DFT-PBEsol run on Ga2AlN3 in P3m1, ordered P3m1 structure with 33% unlike-atom pairs finished: average volume per atom = 11.1 Å³ per atom
DFT-r2SCAN run on ordered Ge0.5Si0.5O2 in P21, 2 GPa finished: average volume per atom = 14.3 Å³ per atom
MACE-MPA-0 (machine-learned potential) run on Fe5Rh4Co in P4/m finished: average volume per atom = 13.3 Å³ per atom
DFT-PBEsol run on LuYAl2O6 in Imm2 finished: average volume per atom = 10.0 Å³ per atom
DFT-PBE run on cubic LaAlO3, biaxially strained by -0.8% in the (001) plane finished: average volume per atom = 11.0 Å³ per atom; vs observed: unstrained LaAlO3 (Pm-3m): volume 11.11 Å³/atom (diffraction)
DFT-r2SCAN run on LaHg2 in P6/mmm, -3% biaxial strain in the (0001) plane finished: average volume per atom = 26.2 Å³ per atom; vs observed: unstrained LaHg2 (P6/mmm): volume 25.83 Å³/atom (diffraction)
PBE+U run on RbNiF4 in Pmmn finished: average volume per atom = 15.2 Å³ per atom
DFT-PBEsol run on ordered MgCl1.5Br0.5 in P-6m2 finished: average volume per atom = 26.4 Å³ per atom
MACE-MPA-0 (machine-learned potential) run on Pb2SiSe4 in P21/c finished: average volume per atom = 30.9 Å³ per atom; vs observed: volume 27.97 Å³/atom (diffraction)
DFT-PBEsol run on Sc2In2GaN5 in R3m finished: average volume per atom = 11.4 Å³ per atom
PET-MAD-S 1.6 (machine-learned potential) run on TaVCN in Cm finished: average volume per atom = 10.1 Å³ per atom
PBE+D3(BJ) run on ordered W0.5Mo0.5Te2 in Cm, 4 GPa finished: average volume per atom = 22.8 Å³ per atom
DFT-r2SCAN run on WAl in P4/mmm finished: average volume per atom = 15.3 Å³ per atom
DFT (LDA) run on ScGe2SbTe5 in P3m1, +2% biaxial strain in the (0001) plane finished: average volume per atom = 28.6 Å³ per atom
SevenNet-l3i5 (machine-learned potential) run on PbCdSiTe4 in R3m finished: average volume per atom = 30.5 Å³ per atom
DFT-r2SCAN run on tetragonal Nb5Ge3, biaxially strained by +2% in the (001) plane finished: average volume per atom = 17.2 Å³ per atom
DFT-PBE run on Si in Ia-3, 3 GPa finished: average volume per atom = 17.8 Å³ per atom; vs observed: Si (Ia-3) at ambient pressure: volume 18.26 Å³/atom (diffraction)
r²SCAN+D3(BJ) run on Cd2SSe in P-4m2 finished: average volume per atom = 26.6 Å³ per atom
GFN1-xTB (tight binding) run on NbMo2S3Se3 in P3m1, biaxially strained by +1.5% in the (0001) plane (remark: doubtful: it relaxed to a cell whose proportions differ from the given one's by over 8%) finished: average volume per atom = 18.4 Å³ per atom
PET-OMat-S (machine-learned potential) run on KYS2 in R-3m, biaxially strained by -1.5% in the (0001) plane finished: average volume per atom = 25.6 Å³ per atom; vs observed: unstrained KYS2 (R-3m): volume 25.54 Å³/atom (293 K, diffraction)
DFT (LDA) run on CuSbF2I2 in P4mm finished: average volume per atom = 21.7 Å³ per atom
DFT (LDA) run on ReSeTe in P-6m2 (remark: doubtful) finished: average volume per atom = 21.1 Å³ per atom
DFT (LDA) run on GeCr2SiS6 in R3 (remark: not the ground state) finished: average volume per atom = 17.7 Å³ per atom
CHGNet 0.3.0 (machine-learned potential) run on Y3GaN4 in Cmmm finished: average volume per atom = 13.7 Å³ per atom